compound, space group, case, lab value, functional, remark, result
BiGa2AlP4, Pm, -, -, GFN1-xTB (tight binding), without LO-TO splitting, highest zone-center phonon frequency 401 cm⁻¹
Sb2AlP2As, #156, -, -, HSE03, -, calculated smallest direct gap 1.161 eV
NbMnIrNi, #25, +1% uniaxial strain parallel to [100], -, MACE-MPA-0 (machine-learned potential), -, volume 14.4 Å³ per atom
alpha-AlF3, -, -, refractive index 1.38 (at 589 nm), DFT (PBE), -, lowest optical phonon at the zone centre (negative if imaginary) 67.67 cm⁻¹; mean electronic relative permittivity 1.946; long-wavelength refractive index (mean over directions) 1.395; birefringence (extraordinary less ordinary index) 0.001
MoPtNiAl3, #38, keeping the CoPtNiAl3 lattice, -, r2SCAN meta-GGA, -, density of states within about 0.2 eV of the Fermi level 0.572 states/eV per atom
simple cubic Sn, -, -, -, WC, doubtful, density of states within about 0.4 eV of the Fermi level 0.555 states/eV per atom
AgSb2Au, Cmmm, -, -, DFT (PBEsol), -, density of states within about 0.2 eV of the Fermi level 0.388 states/eV per atom; mean Fermi velocity 12.32 10⁵ m/s
ZrMoSiGe, #123, -, -, PW91, doubtful: it includes the strain energy of another functional's geometry, formation energy -0.25 eV per atom
LiCa3MgB3N6, #166, biaxially strained by +3.6% in the (0001) plane, -, BLYP, -, "energy relative to the unstrained cell 18.48 meV/atom; mean in-plane stress, positive in tension 6.097 GPa"
LaBiRu2O6, R32, at 7.5 GPa, -, revPBE, -, net magnetic moment 0.20 μB per atom
rhombohedral BaTiO3, R3m, +0.8% biaxial strain in the (0001) plane, unstrained BaTiO3 (R3m): volume 12.83 Å³/atom (diffraction), DFT (PBE), -, volume 13.7 Å³ per atom
WSeTe, -, nanosheet, -, rev-vdW-DF2, -, calculated band gap 1.38 eV
ordered Sc0.5In0.5N, #166, at a pressure of 12 GPa, -, DFT (PBEsol), -, lowest optical phonon at the zone centre (negative if imaginary) 157.2 cm⁻¹; mean electronic relative permittivity 8.757
Sr2ZrSi2O8, P4bm, -, -, r2SCAN meta-GGA, -, mean electron effective mass 0.50 electron masses
BAlNSb, #25, at a pressure of 3 GPa, -, DFT-LDA, -, volume 13.7 Å³ per atom
perovskite CsCdF3, -, biaxially strained by +1% in the (001) plane, -, r2SCAN meta-GGA, -, calculated band gap 4.01 eV